Simulation summary

Task: estimate the HSE06@PBE result for Sb$_2$SeTe$_2$ (#8).
Answer: theoretical energy gap 0.31 eV
As measured, Sb2SeTe2 (alloy, R-3m) has a band gap of 0.24 eV (300 K, infrared transmission).

Task: estimate the HSE06@PBE result for a two-dimensional (2D) nanosheet of NaLiNb$_2$Br$_{12}$ (#7) (number of layers: 1).
Answer: theoretical energy gap 2.87 eV